Computed values

Sn2STe in Pm, #6, same cell size and shape as Ge2STe
functional: DFT-r2SCAN
density of states within about 0.2 eV of the Fermi level: 0.118 states/eV per atom

Ni (nickel), ferromagnetic (111) planes stacked antiferromagnetically
functional: DFT (LDA)
largest spin moment on one atom: 0.119 μB
energy relative to the ferromagnetic start: 49.97 meV per Ni atom
experimental value: Ni (Fm-3m): ordered moment 0.6 μB (for Ni, reduced to saturation at 0 K)

Sr4Nb2O9 in P-3m1
functional: SevenNet-l3i5 (machine-learned potential)
remark: without LO-TO splitting
highest zone-center phonon frequency: 825 cm⁻¹

SnHfO4 in Cmmm, #65, (001) plane strained biaxially by +1%, remaining dimensions unchanged
functional: DFT-PBEsol
mean distance to the nearest neighbour: 2.085 Å
shortest distance from Hf to its first shell of neighbours: 2.085 Å
longest distance from Hf to its first shell of neighbours: 2.113 Å

CrNb2Si6 in C222, #21
functional: DFT-r2SCAN
density of states within about 0.2 eV of the Fermi level: 0.383 states/eV per atom

Cd2SSe in Pmn21, #31
functional: DFT-PBEsol
volume: 26.5 Å³ per atom

AlB2-type titanium diboride, 4 GPa
functional: DFT-PBEsol
volume: 8.3 Å³ per atom
experimental value: TiB2 (P6/mmm) at ambient pressure: volume 8.55 Å³/atom (diffraction)

Ni3Co3Cu2 in R-3m, #166
functional: PET-OMat-S (machine-learned potential)
volume: 11.1 Å³ per atom

GeSSe, atomically thin sheet
functional: SevenNet-0 (machine-learned potential)
lowest optical phonon at the zone centre (negative if imaginary): 98.35 cm⁻¹

Si5C3 in P-43m, #215, biaxially strained by -3% in the (001) plane
functional: DFT-PBEsol
calculated band gap: 0.00 eV

La2O2Te (lanthanum oxytelluride) in I4/mmm, #139
functional: DFT-r2SCAN
lowest optical phonon at the zone centre (negative if imaginary): 72.84 cm⁻¹

ZrSe2 (zirconium(IV) selenide) in I41/amd, #141
functional: MACE-MPA-0 (machine-learned potential)
remark: doubtful: it includes the strain energy of another functional's geometry
formation energy: -1.18 eV per atom